Calculated properties

Formula, Symmetry, Case, Method, Result, experiment
fluorite CdF₂, -, "ε = -2.25% along [111], all other strain components zero", DD-r2SCANH, "calculated direct gap Eg,dir 8.035 eV", unstrained CdF2 (Fm-3m): smallest direct gap = 8.7 eV
ZnCdGeO₄, "Pmc2₁, orthorhombic", -, r2SCAN+rVV10, "calculated direct gap Eg,dir 1.049 eV", -
CdCaAsH, "P6₃mc, hexagonal", with the lattice vectors of CaCdPH, HSE06, "calculated direct gap Eg,dir 2.318 eV", -
InTlCa₂Br₅Cl, "P1, triclinic", -, evGW@r2SCAN, "calculated direct gap Eg,dir 6.040 eV", -
CdZnGe2P4, I-4, -, r²SCAN, "calculated direct gap Eg,dir 1.422 eV", -
YCuTe₂, "I4̄2d, tetragonal", with the lattice vectors of CuInTe₂, HSE06, "calculated direct gap Eg,dir 2.066 eV", -
MgCN₂, "R3̄m, rhombohedral", "ε = +1% along [0001], all other strain components zero", GW (G0W0@r2SCAN), "calculated direct gap Eg,dir 6.765 eV", -
Sn₂BeMgAs₄, "I4̄, tetragonal", -, TM, "calculated direct gap Eg,dir 0.767 eV", -
GaInSSe, "P6₃mc, hexagonal", applied [11̄00]–[0001] shear of +0.75%, r²SCAN, "calculated direct gap Eg,dir 1.205 eV", -
MoN₂, "P6₃/mmc, hexagonal", -1.2% [112̄0] uniaxial strain, DD-RSH-CAM, "calculated direct gap Eg,dir 1.516 eV", -
TaCs₃Te₂Po₂, "Fmm2, orthorhombic", -, HSE06, "calculated direct gap Eg,dir 2.147 eV", -
SnCd₂SiN₄, "I4̄, tetragonal", -, HSE06, "calculated direct gap Eg,dir 2.087 eV", -
Hg₄Pb₂Se₃S₃, "P1, triclinic", "(001) biaxial strain, ε∥ = +3%, ε⊥ = 0", DD-r2SCANH, "calculated direct gap Eg,dir 2.163 eV", -
MgCaSrTe₃, "C2/c, monoclinic", -, HSE06, "calculated direct gap Eg,dir 2.578 eV", -
Al₃GaN₃P, "Cm, monoclinic", biaxially strained by -3% in the (010) plane, HSE06, "calculated direct gap Eg,dir 1.501 eV; strain energy 22.16 meV atom⁻¹; average in-plane normal stress (+ tensile, − compressive) -9.209 GPa", -
Sc7AlN8, Cmmm, -, DSH, "calculated direct gap Eg,dir 1.388 eV", -
CuBa₄NaC₂O₁₀, "I4̄2m, tetragonal", pressurized to 6 GPa, HSE06, "calculated direct gap Eg,dir 3.672 eV", -
BeZn2CdTe4, P-42m, -, GW (G0W0@PBE), "calculated direct gap Eg,dir 2.275 eV", -
TlMgLiO₃, "Imm2, orthorhombic", -, HSE06, "calculated direct gap Eg,dir 2.713 eV", -
I8BrCl3, P1, -1.5% biaxial strain in the (100) plane, rVV10, "calculated direct gap Eg,dir 1.186 eV", -
InNaCs₂H₆, "Fm3̄m, cubic", -, DD-RSH-CAM, "calculated direct gap Eg,dir 3.763 eV", -
Be6S5O, P31m, -, LDA, "calculated direct gap Eg,dir 3.978 eV", -
Cs2LiAlCl6, P-3m1, -, HSE06, "calculated direct gap Eg,dir 6.174 eV", -
ZnIn₂GeN₄, "Pm, monoclinic", -, HISS, "calculated direct gap Eg,dir 1.857 eV", -